Formula & Space group & Case & observed & Method & Remark & Volume [Å³ per atom] \\
\hline
VTaNa$_{2}$S$_{4}$ & P$\bar{6}$, No. 174 & - & - & MACE-MPA-0 (machine-learned potential) & - & 17.7 \\
ordered ZnS$_{0.5}$Se$_{0.5}$ & R3m, No. 160 & under 1.5 GPa pressure & - & r2SCAN meta-GGA & - & 20.7 \\
PbGa$_{2}$Mn$_{5}$ & I$\bar{4}$m2, No. 119 & - & - & HSE06 hybrid DFT & not the ground state & 18.3 \\
Pd$_{5}$Zr$_{3}$ & P4/mmm, No. 123 & - & - & DFT (PBEsol) & - & 17.1 \\
SnAlCa$_{6}$O$_{2}$ & Fm$\bar{3}$m, No. 225 & - & - & SOGGA & - & 21.8 \\
ZnCoMn$_{2}$C & P4/mmm, No. 123 & - & - & PET-OMat-S (machine-learned potential) & - & 11.0 \\
Sn$_{4}$Pt$_{3}$RhLa$_{2}$ & P$\bar{4}$m2, No. 115 & - & - & r2SCAN meta-GGA & - & 22.5 \\
ordered SnS$_{0.5}$Te$_{0.5}$ & Amm2, No. 38 & - & - & SCAN+rVV10 & - & 28.0 \\
ordered In$_{0.75}$Al$_{0.25}$P & R$\bar{3}$m, No. 166 & uniaxially strained by -3% along [0001] & - & r2SCAN meta-GGA & - & 19.4 \\
TaYN$_{2}$ & P6$_{3}$/mmc, No. 194 & - & - & MACE-MPA-0 (machine-learned potential) & - & 12.0 \\
Sc$_{6}$Mg$_{2}$O & Fm$\bar{3}$m, No. 225 & under biaxial strain of -2.4% in the (001) plane & - & r2SCAN+D3(BJ)-ATM & - & 20.1 \\
Fe5In & Cmmm & - & - & r2SCAN meta-GGA & - & 13.3 \\
Rh$_{5}$Cr & P4/mmm, No. 123 & uniaxially strained by +1.2% along [100] & - & PET-OMat-S (machine-learned potential) & - & 13.7 \\
Nb$_{3}$ScYC$_{4}$ & Cm, No. 8 & under biaxial strain of -1.2% in the (001) plane & - & PET-OMAD-S (machine-learned potential) & - & 13.1 \\
silver metasilicate & P2$_{1}$2$_{1}$2$_{1}$, No. 19 & uniaxially strained by -0.8% along [010] & unstrained Ag2SiO3 (P212121): volume = 13.35 Å³/atom (diffraction) & r2SCAN meta-GGA & - & 13.4 \\
Ti3MoCu3 & R3m & at 1.5 GPa & - & DFT (PBEsol) & - & 14.1 \\
elemental iron & Fm$\bar{3}$m, No. 225 & - & volume = 11.58 Å³/atom (diffraction) & r2SCAN meta-GGA & doubtful & 12.1 \\
IrScSi$_{3}$ & I4mm, No. 107 & - & - & r2SCAN meta-GGA & - & 16.2 \\
BiPbAsS$_{5}$ & P$\bar{1}$, No. 2 & - & - & r2SCAN meta-GGA & - & 26.0 \\
TbInS2 & R-3m & - & - & DFT (PBEsol) & - & 24.5 \\
4H-Ag & P63/mmc & +1% uniaxial strain along [11-20] & unstrained Ag (P63/mmc): volume = 18.04 Å³/atom (diffraction) & OFR2 & - & 16.8 \\
carbon dioxide phase I & - & under 1 GPa pressure & CO2 (Pa-3) at ambient pressure: volume = 14.82 Å³/atom (150 K, diffraction) & DFT-LDA & - & 11.8 \\
K2LiGaF6 & Fm-3m & at 2.5 GPa & - & r2SCAN meta-GGA & - & 11.9 \\
In$_{6}$Au$_{2}$Pd & C2/m, No. 12 & C2/m-type ordering & - & r2SCAN meta-GGA & - & 23.0 \\